crystal, symmetry, system, lab value, theory, remark, result
copper germanate, P2_1/c, "(010) surface, 6.8 Å thick film", -, r²SCAN, -, electron affinity 5.9 eV
HfPdIn, P-62m, -, -, GGA-PBEsol, -, volume 19 Å³/atom
ordered In0.25Al0.75N, Cmmm, -, -, LAK, -, calculated widest gap near the Fermi level 4.132 eV; calculated gap between filled and empty levels 4.132 eV
Be2H4BNO3F2, R3, "boron-site tin, substitution level 1/4", undoped Be2H4BNO3F2 (R32): optical gap = 8.12 eV (UV absorption edge), r2SCAN+D3(BJ), -, calculated widest gap near the Fermi level 3.639 eV; calculated gap between filled and empty levels 1.312 eV
dihafnium nitride, Pnnm, -, -, HISS+SOC, -, calculated band gap 0.0 eV
Mg4NiO5, C2/m, "(100) surface, 17.1 Å thick film", -, vdW-DF2, -, work function 4.5 eV
ordered SrPbSi0.5Ge0.5, Pmn2_1, -, -, HSE, doubtful: it includes the strain energy of another functional's geometry, energy of mixing from SrPbSi and SrPbGe in the Pnma structure 0.449 meV/atom
BeTl2GeTe4, I-42m, "(001) surface, 13.1 Å thick film", -, PET-OMat-S (machine-learned potential), -, surface energy 0.4 J/m2
Ca2PF, Pmmn, "(010) surface, 10.6 Å thick film", -, PBEsol+D3(BJ), -, electron affinity 2.2 eV
orthorhombic perovskite scandium chromite, -, "(001) surface, 7.5 Å thick film", -, HSE, not the ground state, ionization energy 6.2 eV
WTi3O8, C2, "N substituting for O (site 3 of 3), 1 in 24", -, r²SCAN, -, lattice constant a 5.427 Å; lattice constant b 9.600 Å; lattice constant c 5.432 Å; mean distance from the doped site to its 3 nearest neighbours 1.891 Å; change in volume per atom -0.023 %
Pb6SSe3Te2, Pmm2, -, -, r²SCAN, -, calculated widest gap near the Fermi level 0.589 eV; calculated gap between filled and empty levels 0.589 eV
MnFe4Pd2Ni, P4/mmm, -, -, TASK, -, calculated band gap 0.0 eV
LiScZrCoCu2Al3, Pm, -, -, r²SCAN, -, formation energy -0.3 eV/atom
Pd2AgSn, C2/m, -, -, PBEsol+DMFT, -, calculated band gap 0.0 eV
PtSnS4, C2/m, -, -, SevenNet-l3i5+D3(BJ) (machine-learned potential), -, volume 20 Å³/atom
Ti2NbMoC4, R-3m, "(11-20) surface, 7.7 Å film", -, HISS, -, work function 3.9 eV
Zr4RuN2, Cmcm, -, -, optB86b-vdW, -, density of states within about 0.4 eV of the Fermi level 0.514 states/eV per atom
Ca2NbN3, Cmc2_1, "nitrogen-site carbon (5-fold site), 5.56% C doping", -, r2SCANh, -, calculated widest gap near the Fermi level 1.713 eV; calculated gap between filled and empty levels 1.613 eV; net spin moment of the cell 1 μB; largest spin moment on one atom 0.484 μB
Pt2Ni5, C2/m, "(001) surface, 5.7 Å thick film", -, MEAM (force field), -, surface energy 1.9 J/m2
Co2PtNi2Al5, P4/mmm, "(101) surface, 5.5 Å thick film", -, r²SCAN, -, net magnetic moment 0.2 μB/atom
paramontroseite VO2, Pnma, -, -, PBEsol+DMFT, -, largest lasting moment of a d shell in the paramagnet 0.700 μB; largest instantaneous moment of a d shell 1.584 μB
KTcCl3, Cc, "chlorine-site sulfur (site 1 of 6), substitution level 1/24", -, DD-RSH-CAM, doubtful, calculated widest gap near the Fermi level 3.450 eV
PdNiIn3, P-3m1, "(11-20) surface, 4.4 Å film", -, HSE, -, work function 4.4 eV